Computed values

compound & space group & system & functional & result & experimental value \\
\hline
LiCo5 & C2/m & - & r²SCAN & E_f 0.1 eV/atom & - \\
orthorhombic HfCl3 (hafnium chloride) & Pmmn & - & HSE & calculated lowest direct bandgap 0.85 eV & - \\
cubic Cs2KCoI6 (cesium potassium cobalt iodide) & Fm-3m & - & r²SCAN & calculated band gap E_g 0.9 eV & - \\
monoclinic GdC4 (gadolinium carbide) & C2/m & - & r²SCAN & maximum local magnetic moment 6.90 μ_B; magnetic energy difference ΔE = E_other − E_FM (lowest-energy other order) -20 meV per magnetic atom & - \\
orthorhombic Sr3N2 (strontium nitride) & Immm & - & a learned potential, on a structure that the potential relaxed and DFT didn't & equilibrium volume V_0 from ML force field relaxation only (no DFT relaxation) 24.22 Å³ per atom; MLFF formation energy E_form of the MLFF-optimised structure without DFT re-optimisation -0.523 eV/atom; machine-learned force field energy above the hull of competing phases (MLFF-optimised geometry, not optimised by DFT) 78 meV atom⁻¹ & Sr3N2 (phase not stated): formation enthalpy -93.4 kcal/mol, or -0.81 eV/atom (298 K) \\
TaNbSi & P4/mbm & - & GGA-PBE & E_f -0.6 eV/atom & - \\
tetragonal Mg5Ir2Pt intermetallic & P4/mmm & - & r²SCAN & magnetic moment 0.0 μ_B/atom & - \\
ScAlSi & Cmcm & - & r²SCAN & shear modulus G 66 GPa; Young modulus 159 GPa & - \\
orthorhombic FePO4 & C2221 & - & r2SCAN+U & maximum local magnetic moment 3.86 μ_B; magnetization 0.00 T; magnetic energy difference ΔE = E_other − E_FM (lowest-energy other order) -16 meV per magnetic atom & FePO4 (Pnma): ordered moment 4.15 μB (for Fe, at 2 K, by neutron diffraction, on a powder) \\
orthorhombic YSbTe & Pnma & - & r²SCAN & E_f -1.3 eV/atom & - \\
monoclinic Ca4HgO5 (calcium mercury oxide) & C2 & - & r²SCAN & mass density 5.10 g/cm³; energy above the convex hull of competing phases 34 meV atom⁻¹; cohesive energy E_c 4.97 eV/atom & - \\
monoclinic Ca5Y4O11 (calcium yttrium oxide) & C2/m & - & r²SCAN & mass density 4.31 g/cm³; energy above the convex hull of competing phases 55 meV atom⁻¹; cohesive energy E_c 6.40 eV/atom & - \\
half-Heusler YPdBi & - & - & GGA-PBE & mass density 8.81 g/cm³; energy above the convex hull of competing phases -140 meV atom⁻¹; cohesive energy E_c 4.43 eV/atom; DOS at the Fermi level 0.01 per eV per atom & - \\
tetragonal SrAu2O4 (strontium gold oxide) & I41/a & - & r²SCAN & ΔE for O2 release 1.76 eV per molecule; weight fraction released as O2 in the first step 7.0 % & - \\
tetragonal NpCu2Ge2 (neptunium copper germanide) & I4/mmm & - & r²SCAN & E_f -0.5 eV/atom & - \\
NiMn3O5 & Cmcm & - & r2SCAN+U & V/N 10 Å³ per atom & - \\
hexagonal NaGeP & P63mc & - & HSE & calculated band gap E_g 1.1 eV & - \\
tetragonal CsMoF4 (cesium molybdenum fluoride) & P4/mmm & - & r²SCAN & mass density 4.44 g/cm³; energy above the convex hull of competing phases 31 meV atom⁻¹; cohesive energy E_c 4.42 eV/atom & - \\
tetragonal Cs2TaNF4 & P4mm & - & r2SCAN+rVV10 & E_f -2.8 eV/atom & - \\
tetragonal Te & I4/mmm & - & GGA-PBE & E_f 0.1 eV/atom & Te (amorphous): formation enthalpy 2.7 kcal/mol (298 K, relative to crystalline Te) \\
cubic RbBiF6 (rubidium bismuth fluoride) & Fm-3m & - & HSE & magnetic moment 0.0 μ_B/atom & - \\
HgIn2S4 thiospinel & - & - & HSE06 with spin-orbit coupling & calculated band gap E_g 1.5 eV & band gap 2.0 eV (spinel, 300 K, direct, optical) \\
orthorhombic KVO3 (potassium vanadium oxide) & Pbcm & - & r²SCAN & magnetic moment 0.0 μ_B/atom & - \\
delafossite CuCrO2 & - & - & PET-OMat, quasi-harmonic to first order (on a structure that the potential relaxed and DFT didn't) & orientationally averaged coefficient of linear thermal expansion α at 300 K from a machine-learned interatomic potential 5.8 ppm/K; mean linear thermal expansion coefficient from 300 to 1000 K predicted by a machine-learning potential 7.7 ppm/K; Grüneisen γ (300 K, ML potential) 0.88; MLIP-predicted coefficient of thermal expansion α_a at 300 K 10.2 ppm/K; b-axis CTE at 300 K (ML potential) 10.2 ppm/K; coefficient of linear thermal expansion parallel to c at 300 K (machine learning force field) -2.9 ppm/K & - \\
cubic V13Ga3 intermetallic & Fm-3 & - & GGA-PBE & mass density 6.63 g/cm³; energy above the convex hull of competing phases -18 meV atom⁻¹; cohesive energy E_c 5.02 eV/atom; DOS at the Fermi level 1.55 per eV per atom & - \\
monoclinic AgCrOF5 & Cm & - & r²SCAN & E_f -2.0 eV/atom & - \\
monoclinic Lu2Se3 (lutetium selenide) & P21/m & - & GGA-PBEsol & mass density 8.13 g/cm³ & - \\
orthorhombic CsMn2F6 (cesium manganese fluoride) & Imma & - & r2SCAN+U & E_f -3.0 eV/atom & - \\
tetragonal Mn3C (manganese carbide) & I-4 & treated as non-magnetic & r²SCAN & E_f 0.3 eV/atom & Mn3C (Pnma): formation enthalpy -15.1 kJ/mol (298 K) \\
trigonal VCoP2 (vanadium cobalt phosphide) & P-3m1 & treated as non-magnetic & r²SCAN & shear modulus G 103 GPa; Young modulus 263 GPa & - \\
monoclinic FeNiSi2 (iron nickel silicide) & P21 & - & r²SCAN & V/N 11 Å³ per atom & - \\
La2Lu2Hf3O12 & P1 & no spin & GGA-PBE & calculated band gap E_g 4.0 eV & - \\